DFT results

Calculations on the aluminum vanadium oxide AlVO₄ (No. 113) (P = 16 GPa) with PBE0 yield a computed lowest direct bandgap of 3.007 eV. Calculations on h-BN (P63/mmc) with HSE06 yield a computed lowest direct bandgap of 4.825 eV. Experiment gives BN (hexagonal layered, P63/mmc) a smallest direct gap of 6.36 eV (film, 300 K, photocurrent excitation spectroscopy). With r2SCAN, we obtain for ZrTiO4 (I-4m2) (+2% biaxial strain in the (001) plane) a computed lowest direct bandgap of 3.002 eV. Experimentally, unstrained ZrTiO4 (alloy, Pbcn) has a band gap of 3.65 eV (diffuse reflectance at room temperature). With HSE06@PBE, we obtain for the indium yttrium aluminum nitride InY₂AlN₄ (No. 115) (uniaxially strained by -0.5% along [100]) a computed lowest direct bandgap of 1.821 eV.